First-principles data

Hf3ZrSe3Te5 (P3m1), at 3 GPa by rMS-RPBEl → D(E) averaged from about 0.4 eV below to about 0.4 eV above E_F 0.252 states/eV per atom
In5Ga3Se8 (P3m1) by HSE06@PBE → computed min. direct gap 1.102 eV
Al2 C1 Lu1 N1 O1 (R3̄m, no. 166) by DFT-r2SCAN → ρ 6.339 g/cm3, mean nearest-neighbour (NN) spacing 1.986 angstrom, lattice parameter along the a axis 3.307 angstrom, cell length c 44.98 angstrom, average distance from the Lu site to its 6 nearest neighbors 2.335 angstrom
B8N2AsP3Sb2 (C2) by evGW0@PBEsol → E_onset (α = 10 μm⁻¹) 3.224 eV, 589 nm reflectivity 29.39 %, 589 nm refractive index 3.368, optical extinction coefficient at a wavelength of 589 nm 0.001, 193 nm refractive index 2.896, optical extinction coefficient at a wavelength of 193 nm 2.925
Rb5AgO2Se (P4/mmm) by DFT-r2SCAN → heat of formation -1.1 eV/atom
magnesium cadmium zinc selenide (Mg₂Cd₂ZnSe₅) (Imm2, no. 44) by PET-MAD-S 1.6 (machine-learned potential) → heat of formation -1.1 eV/atom
Hf1 S1 Se2 Ta1 Te1 (C2/m, no. 12) by HSE06+D3(BJ) → computed electronic band gap 0.0 eV
CaCdCu4O6 (Pmm2) by DFT-r2SCAN → D(E) averaged from about 0.4 eV below to about 0.4 eV above E_F 0.286 states/eV per atom
Ga1 Hf3 Mn1 Sb2 Zr2 (Amm2, no. 38), ferromagnetic (100) sheets with alternating magnetization by DFT-r2SCAN → V/N 21 Å³/atom
iron cobalt silicide (Fe₃Co₄Si) (I4/mmm, no. 139) by DFT-HSE06 → heat of formation -0.5 eV/atom
Ta-Ru-Co-Ni compound Ta₂Ru₄CoNi (P4/mmm, no. 123) by SevenNet-0 (machine-learned potential) → V/N 14 Å³/atom
calcium copper zinc selenide (CaCuZn₂Se₄) (I4̄2m, no. 121), +2.4% uniaxial strain parallel to [110] by SCAN+rVV10 (remark: doubtful: the average over energy may be far from the value at the Fermi level itself, and can even change the other way) → D(E) averaged from about 0.2 eV below to about 0.2 eV above E_F 0.951 states/eV per atom
Ba2 Cu1 In1 O3 S1 (P4/nmm, no. 129), +1.5% [110]/[001] shear strain by MN15 → E_onset (α = 10 μm⁻¹) 5.134 eV, 589 nm reflectivity 12.42 %, 589 nm refractive index 2.088, optical extinction coefficient at a wavelength of 589 nm 0.000, 193 nm refractive index 2.294, optical extinction coefficient at a wavelength of 193 nm 0.604
Ti-Cu-Al compound TiCu₂Al (P4/mmm, no. 123) by MACE-MPA-0 (machine-learned potential) → G_VRH 55.67 GPa, E_Hill 146.6 GPa, c11 162.1 GPa, c12 101.9 GPa, c13 123.7 GPa, c33 200.4 GPa
ScNbO4 (Cmmm), +0.8% uniaxial strain along [100] by GW (G0W0@r2SCAN) → computed electronic band gap 3.6 eV; vs expt.: unstrained ScNbO4 (monoclinic wolframite-type, P2/c): band gap = 4.8 eV (powder, UV-vis diffuse reflectance)
Y-Cr-Ru compound Y₂CrRu₂ (Immm, no. 71) by PBEsol+DMFT → max. long-lived d moment (PM state) 0.926 μB, largest instantaneous d-electron local moment 2.231 μB, mass enhancement factor 1.445
rock-salt indium(III) phosphide (Fm3̄m, no. 225) by GFN1-xTB (tight binding) → bulk elastic modulus 100 GPa; vs expt.: bulk modulus = 130 GPa (NaCl, high-pressure phase, extrapolated to zero pressure, ADXD)
As1 In4 Sb3 (I4̄2m, no. 121) by CAM-B3LYP → computed min. direct gap 2.102 eV
zirconium tin sulfide (Zr₂SnS₆) (P3̄m1, no. 164), biaxial ε_∥ = -3.6%, (0001) plane by PET-MAD-S 1.6+D3(BJ) (machine-learned potential) → V/N 22 Å³/atom
antiperovskite Ca₃SnO, under an applied pressure of 1 GPa by r2SCAN50 → computed min. direct gap 2.389 eV
C1 Cl6 O1 Tl4 (R3m, no. 160) by TASK → computed electronic band gap 1.5 eV
C₄H₉NO₂Se (P1̄, no. 2), under an applied pressure of 1.5 GPa by HSE06+D3(BJ) → computed min. direct gap 5.255 eV
D019 Fe3Ge (P63/mmc) by PBEsol+DMFT → max. long-lived d moment (PM state) 1.586 μB, largest instantaneous d-electron local moment 2.244 μB, mass enhancement factor 4.026
Li2MgSiS4 (I-4), -2% biaxial strain in the (001) plane by DFT-HSE06 → CBM effective mass 0.47 m_0